{"formula": "AgLaNb2O7", "sg": "I-4m2", "case": "at 5 GPa", "xc": "PET-MAD-S 1.6 (machine-learned potential)", "mean atomic volume [Å³/atom]": 14.0, "measured": "AgLaNb2O7 (I41/acd) at ambient pressure: volume = 14.63 Å³/atom (diffraction)"}